Computed values

formula; symmetry; case; functional; remark; result; measured
BaYb4Te5; R-3m; (0001) facet; r2SCAN+rVV10; -; work function Φ 2.4 eV; -
Ac3Cu4Ge4; Immm; (121) facet; DFT (r2SCAN); -; work function Φ 3.4 eV; -
LiAl5Te8; C2; (100) facet; r2SCAN+rVV10; -; IP 5.5 eV; -
Sc2Zr2GeS8; C2/m; -; DFT (r2SCAN); -; incompressibility 44 GPa; -
Hf3TaSn2B6; P3m1; -; DFT (r2SCAN); -; average volume per atom 13 Å³ per atom; -
ZnIn2As2Te; P3m1; (11-20) surface; r2SCAN+rVV10; -; surface energy γ 0.6 J/m^2; -
ordered ZnBeSe0.5S1.5; Pmn2_1; -; DFT (r2SCAN); -; "shear modulus 46 GPa; Young's modulus 117 GPa"; -
AlZr3Ge2Te3; Pmmn; -; DFT (r2SCAN); -; magnetic moment 0.0 μ_B/atom; -
orthorhombic perovskite YGaO3; -; -; hybrid DFT (HSE06); -; computed band gap 5.8 eV; -
Rb4NaVWO4F8; Pmm2; start: r²SCAN; GW (G₀W₀@r2SCAN); -; computed band gap 6.6 eV; -
TlGa5(OH)6F12; P-1; -; DFT (r2SCAN); -; incompressibility 65 GPa; -
NaCdAlP2; P2/m; -; an optimally tuned hybrid with spin-orbit coupling; -; computed band gap 2.1 eV; -
RbScTe2; I4/mcm; (100) facet; r2SCAN+rVV10; -; surface energy γ 0.3 J/m^2; -
CuPt3O4; Cmmm; (201) facet, slab: large; DFT (r2SCAN); -; "*H2O adsorption energy ΔE from r2SCAN -1.24 eV; *NH3 adsorption energy ΔE from r2SCAN -2.02 eV; E_ads(H2O) − E_ads(NH3) (r2SCAN) 0.78 eV"; -
Hf4O7(CO3); P2_1; -; DFT (r2SCAN); -; enthalpy of formation -3.2 eV/atom; -
Ti2RuBe; P4/mmm; (110) facet; DFT (r2SCAN); -; work function Φ 4.5 eV; -
Fe10Pt17Al3; P-1; -; DFT (r2SCAN); -; enthalpy of formation -0.5 eV/atom; -
Ba24Zr3RuO31S; Cm; -; DFT (r2SCAN); the magnetic order is undecided; magnetic moment 0.0 μ_B/atom; -
V5Mn4FeCu2; Pmma; -; DFT (r2SCAN); -; average volume per atom 13 Å³ per atom; -
MnFeH4; P1; -; hybrid DFT (HSE06); -; computed smallest direct gap 3.03 eV; -
wolframite-type magnesium tungsten oxide; -; -; DFT (r2SCAN); -; average volume per atom 11 Å³ per atom; volume 10.98 Å³/atom (diffraction)
CdZn2As2; P4_2/nmc; -; DFT (r2SCAN); -; enthalpy of formation -0.2 eV/atom; -
GaOF; Pmmn; -; rev-vdW-DF2; -; enthalpy of formation -2.2 eV/atom; -
Ge3Ir2Te3; R-3; -; hybrid DFT (HSE06); -; computed smallest direct gap 1.24 eV; -
B7O2N5F2; P21; -; hybrid DFT (HSE06); -; computed band gap 6.2 eV; -
Li2Ni23O24; R-3m; -; r2SCAN+U; -; magnetic moment 0.0 μ_B/atom; -
Bi2GeTeO8; P2/c; -; DFT (r2SCAN); -; enthalpy of formation -1.3 eV/atom; -
Fe(SO4)F; P4/n; -; DFT (r2SCAN); -; magnetic moment 0.0 μ_B/atom; -
Sc4AsS3; I4/mmm; -; r2SCAN+rVV10; -; "density ρ 3.99 g/cm^3; decomposition energy (negative if stable) 9 meV atom⁻¹; cohesive energy 5.67 eV/atom; N(E_F) 0.44 per eV per atom"; -
Ti4Pt2B9; P3m1; -; DFT-PBEsol; -; average volume per atom 9 Å³ per atom; -
Mg2Ni2Ir11Cu3Zn2; Pmm2; -; DFT (r2SCAN); -; enthalpy of formation -0.1 eV/atom; -
La2ScRh4Al; I4/mmm; -; DFT (r2SCAN); -; incompressibility 109 GPa; -